Calculated properties

At the DFT (PBEsol) level, Ir₃Co₇ (P3m1, no. 156) (under biaxial strain of +1% in the (0001) plane, other dimensions fixed) shows an average distance from each atom to its closest neighbor of 2.487 Å, a shortest Co nearest-neighbour distance of 2.432 Å and a maximum first-shell Co–neighbour separation r_max of 2.626 Å. According to DFT (r2SCAN), Ba₃Mn₁₀O₁₇ (R3̄m, no. 166) has a highest spin moment of any atom of 4.290 μB. At the DFT (PBE) level, Fe₂₁In₂P₆ (Fm3̄m, no. 225) shows a unit-cell edge length a of 11.25 Å. At the DFT (PBE) level, W3MoO12 (Pmm2) (+1.5% biaxial strain in the (001) plane) (remark: doubtful) shows a me* of 0.24 m₀. At the DFT (PBE) level, ZrS₂O₆ (Pa3̄, no. 205) shows a heat of formation of -1.88 eV per atom. At the DFT (PBEsol) level, Co₄Cu (Cm, no. 8) ([100] axis strained uniaxially by -3%) shows a maximum first-shell Cu–neighbour separation r_max of 2.504 Å and an average Poisson strain of 0.976 %. At the DFT (PBEsol) level, ScAlP2 (P4/mmm) shows a θD from elastic constants of 538.9 K. According to PBE+U, BiInCr2O6 (R3) has a heat of formation of -2.03 eV per atom. According to PBE+D4, As₂SeTe₂ (R3̄m, no. 166) has a VRH shear modulus G of 29.36 GPa, a Hill-averaged Young's modulus of 72.07 GPa, a total-energy difference E − E_C2/m of -89.00 meV per atom and an isotropic Poisson ratio (VRH) of 0.227. At the DFT (PBE) level, ordered Hf₀.₇₅Ti₀.₂₅O₂ (P4̄m2, no. 115) (under 12 GPa) (remark: doubtful) shows a hole effective mass (harmonic mean over directions) of 1.148 m₀. According to rev-vdW-DF2, Mn2PCl (P4mm) has a volume of 19.1 A^3/atom. According to DFT (PBE), Nb₅Ga₁₃ (Cmmm, no. 65) has a unit-cell edge length a of 3.800 Å, a unit-cell parameter b of 40.61 Å, a lattice parameter c of 3.798 Å, a density ρ of 7.767 g/cc, an average distance from each atom to its closest neighbor of 2.685 Å and a maximum first-shell Ga–neighbour separation r_max of 3.188 Å. When it is measured, a = 3.778, b = 40.335, c = 3.778 Å (diffraction, on the paper's own axes). According to SevenNet-l3i5 (machine-learned potential), Pt₃NiSi₄ (Pmc2₁, no. 26) has a volume of 14.6 A^3/atom. At the MACE-MPA-0 (machine-learned potential) level, MnFe₂Co₂Ni₇ (P4̄m2, no. 115) shows a VRH shear modulus G of 99.99 GPa, a Hill-averaged Young's modulus of 255.6 GPa, an elastic stiffness c11 of 282.4 GPa, an elastic stiffness c12 of 142.5 GPa, an elastic stiffness c13 of 150.8 GPa and an elastic stiffness c33 of 276.2 GPa. At the PET-OMat-S (machine-learned potential) level, CsAg₃O₂ (P3̄m1, no. 164) ((0001) plane strained biaxially by +1.6%) shows an elastic strain energy of 1.766 meV per atom and a mean in-plane normal stress in the tension-positive convention of 0.604 GPa. At the DFT (PBEsol) level, Na₃AgO (Pm3̄m, no. 221) ((001) plane strained biaxially by -0.8%) shows a density ρ of 3.322 g/cc, an average distance from each atom to its closest neighbor of 2.478 Å, a shortest O nearest-neighbour distance of 2.283 Å, a maximum first-shell O–neighbour separation r_max of 2.311 Å and a (001) out-of-plane strain of 0.429 %. According to PBE+D3(BJ), Sn2S3Se (Cm) has a unit-cell edge length a of 24.39 Å, a unit-cell parameter b of 3.712 Å, a lattice parameter c of 6.418 Å, a density ρ of 4.886 g/cc, an average distance from each atom to its closest neighbor of 2.606 Å and a conventional unit cell angle β of 105.2 °. At the DFT (r2SCAN) level, Nb₃TiO₈ (Cmmm, no. 65) shows a heat of formation of -2.90 eV per atom. At the DFT (r2SCAN) level, CdAlS₂Cl (P2/m, no. 10) shows a heat of formation of -0.93 eV per atom. According to DFT (PBEsol), MgZnSiGeO6 (R3) (-3% biaxial strain in the (0001) plane) (remark: doubtful) has a hole effective mass (harmonic mean over directions) of 1.742 m₀. According to DFT (PBE), CdHF (F-43m) has a unit-cell edge length a of 5.374 Å, a density ρ of 5.666 g/cc and an average distance from each atom to its closest neighbor of 2.327 Å. According to DFT (LDA), HfNbSn₂Se₈ (Cm, no. 8) has a density of states within about 0.4 eV of the Fermi energy of 0.346 states/eV per atom. At the PBE+D3(BJ) level, YTaBr₇Cl (P1, no. 1) ((100) plane strained biaxially by +1.2%) (remark: doubtful) shows a hole effective mass (harmonic mean over directions) of 1.609 m₀. According to PET-OMAD-S (machine-learned potential), MgCdTe2 (R3m) has a volume of 33.8 A^3/atom. According to hybrid DFT (HSE06), BaSrHfTiO₆ (F4̄3m, no. 216) has a computed smallest direct gap of 3.997 eV. According to DFT (PBEsol), ThPd2Si2 (I4/mmm) has a minimum optical phonon frequency ω_min at the Γ point (imaginary modes negative) of 95.25 cm⁻¹. According to DFT (PBE), an isolated sheet of ordered In₀.₃₇₅Ga₀.₆₂₅Se (in-plane εxx = εyy = -2%) (remark: doubtful) has an ionisation energy of 5.85 eV. At the DFT (LDA) level, an isolated sheet of SrHfTe₆ shows a computed Eg of 0.00 eV. At the MACE-MPA-0 (machine-learned potential) level, Zr₅Bi₃As (P6₃/mcm, no. 193) shows a minimum optical phonon frequency ω_min at the Γ point (imaginary modes negative) of 60.93 cm⁻¹. According to DFT (PBEsol), ordered Si₀.₅Ge₀.₅ (Cm, no. 8) has a hole effective mass (harmonic mean over directions) of 0.133 m₀. At the WC level, bcc bismuth (remark: doubtful: it includes the strain energy of another functional's geometry) shows a total-energy difference E − E_Cmce of 48.44 meV per atom. According to vdW-DF-cx, Ti₂TaVSi₄ (Pmm2, no. 25) ((001) plane strained biaxially by +0.5%) has a density of states within about 0.2 eV of the Fermi energy of 0.512 states/eV per atom.